Computed values

Calculations on the (1 1 0) surface of Si (17.4 Å film, hydrogen-capped) with hybrid DFT (HSE06) yield a calculated band gap of 1.5 eV. In the lab, bulk Si (diamond cubic, Fd-3m) shows a band gap of 1.12 eV (300 K, absorptance spectroscopy with Tauc analysis). Calculations on the (1 1 0) surface of cubic AgPb (Pm-3m) (15.5 Å film) with DFT (PBE) yield a mean distance to the nearest neighbour of 3.078 Å, a distance between the film's outermost nuclei of 13.41 Å and a shortest distance between two atoms of 3.054 Å. Calculations on a neutral titanium monovacancy (site 2 of 2) in orthorhombic ordered Zr0.25Ti0.75O2 (C222) (36-atom cell) with DFT (PBE) (remark: doubtful: the run may have ended in a false, metastable or unconverged electronic or spin state) yield a calculated widest gap near the Fermi level of 2.161 eV and a calculated gap between filled and empty levels of 0.017 eV. Calculations on the (110) surface of IrRhAl2 (P4/mmm) (6.3 Å film) with DFT (r2SCAN) yield a surface energy of 2.1 J/m². Calculations on a neutral oxygen monovacancy in B1 CdO (32-atom cell) with DFT (PBEsol) yield a mean outward shift of the defect site's first shell of neighbours of -0.020 Å and a largest shift of a host atom of 0.020 Å. With DFT (PBE), we obtain for monoclinic Zr2MoWO10 (Cm) (remark: doubtful: it includes the strain energy of another functional's geometry) an energy of mixing from ZrMoO5 and ZrWO5 in the Pm structure of 0.797 meV/atom. With DFT (PBEsol), we obtain for a (110) thin film of ordered Sc0.5In0.5N (about 9 Å thick ({100} on the underlying cubic axes), with Y for the outermost Sc) a mean distance to the nearest neighbour of 2.249 Å, a height between the outermost atoms of 7.047 Å and a distance from a replaced site to the nearest atom of the rest of the film of 2.286 Å. With MS2, we obtain for a two-dimensional crystal of monoclinic ZrPtS2Se2 (Pm) (1 layer) (remark: doubtful) an ionization potential of 5.6 eV. Calculations on a (11-20) thin film of Ga2AlP2Sb (about 8 Å thick (on the ordered crystal's own axes)) with DFT (PBEsol) yield a lattice constant a of 6.947 Å, a lattice constant b of 9.841 Å, a mean distance to the nearest neighbour of 2.388 Å and a height between the outermost atoms of 7.230 Å. Calculations on the (1 0 0) surface of orthorhombic ScVGe2 (Pmn21) (5.6 Å film) with DFT (PBE) yield a work function of 3.8 eV. Calculations on the (0001) surface of α-quartz SiO2 (P3221) (9.1 Å film) with PBE+D3 yield an electron affinity of 4.6 eV. Experimentally, SiO2 (phase not stated) has an electron affinity of 0.9 eV. With DFT (PBE), we obtain for a niobium substitutional on zirconium in B1 ZrN (6.25% Nb) a density of states within about 0.4 eV of the Fermi level of 0.325 states/eV per atom. Calculations on orthorhombic YAl3N4 (Pmmm) with r2SCAN+rVV10 yield an energy of formation of -1.4 eV per atom. Calculations on rhombohedral NiFeSb (R3m) with DFT (PBEsol) yield a largest spin moment on one atom of 2.917 μB. Calculations on a two-dimensional crystal of orthorhombic GeS (Pnma) (3 layers) with optB88-vdW yield an electron affinity of 3.7 eV. As measured, GeS (Pnma) has an electron affinity of 4.11 eV (photoemission ionisation energy minus band gap). Calculations on monoclinic V2TaAsS6 (Cm) with PBE+D3(BJ) yield an energy of formation of -0.8 eV per atom. With DFT-LDA, we obtain for the (100) surface of YAgTe2 (P-421m) (6.9 Å film) an ionization potential of 5.4 eV. With PET-OMat-S (machine-learned potential), we obtain for orthorhombic CaCo2O4 (Cmcm) a volume of 11 Å³ per atom. With DFT (PBEsol), we obtain for a neutral germanium monovacancy (site 1 of 2) in monoclinic Ge2Sb2Te5 (Cm) (36-atom cell) a calculated gap between filled and empty levels of 0.000 eV. With DFT (r2SCAN), we obtain for monoclinic CdGeS2 (Pm) (remark: doubtful: it includes the strain energy of another functional's geometry) an energy of mixing from GeS and CdS in the R3m structure of -12.14 meV/atom. Calculations on the (11-20) surface of trigonal InAl2P3 (P3m1) (8.0 Å film) with HSEsol yield a calculated band gap of 2.1 eV. With DFT (PBE), we obtain for the (10-10) surface of NiZnSn2 (P-3m1) (14.4 Å film) a work function of 4.3 eV. Calculations on TaNbP2 (Cm) with r2SCAN+SOC yield a density of states within about 0.4 eV of the Fermi level of 0.183 states/eV per atom. With HSE06@PBE, we obtain for the (0 0 1) surface of beta-GaAlO3 (11.0 Å film) an ionization potential of 8.1 eV. With DFT (r2SCAN), we obtain for a (110) thin film of HfVO4 (about 7 Å thick ({100} on the underlying tetragonal axes), with Se for the outermost O) a density of states within about 0.2 eV of the Fermi level of 0.340 states/eV per atom, a spin polarisation near the Fermi level of 79.30 % and a largest spin moment on one atom of 1.575 μB. With DFT-LDA, we obtain for orthorhombic RhCo (Pmmn) a lattice constant a of 2.590 Å, a lattice constant b of 4.142 Å, a lattice constant c of 4.405 Å, a density of 11.37 g/cm³, a mean distance to the nearest neighbour of 2.513 Å and a shortest distance between two atoms of 2.513 Å. With DFT (PBEsol), we obtain for a (0001) film of WSi2 (about 9 Å thick, with Cu for the outermost Si) a density of states within about 0.2 eV of the Fermi level of 0.695 states/eV per atom. Calculations on tetragonal Al2TaVO8 (I-4) with DFT (PBEsol) (remark: doubtful) yield a mean electron mass of 4.75 electron masses. With DFT (r2SCAN), we obtain for a neutral tin monovacancy in stannite Cu2CdSnSe4 (32-atom cell) (remark: doubtful: the moment doesn't fit the electron count, so bands are partly filled on this k-mesh) a net spin moment of the cell of 0.626 μB and a largest spin moment on one atom of 0.035 μB. With hybrid DFT (HSE06), we obtain for a sheet of BP (P63/mmc) (3 layers) a calculated smallest direct gap of 0.562 eV. Measurements on BP (F-43m) find a smallest direct gap of 4.25 eV (film, photo- and electroreflectance). Calculations on orthorhombic HFeSe2 (Pnnm) (under +0.8% of biaxial strain in the (001) plane (on the ordered crystal's own axes)) with DFT (PBEsol) yield a lattice constant a of 5.243 Å, a lattice constant b of 5.842 Å and a lattice constant c of 3.595 Å. Calculations on orthorhombic Sr4PdPb (Pmn21) with PET-OMAD-S (machine-learned potential) (remark: without LO-TO splitting) yield a top optical phonon of 143 cm⁻¹.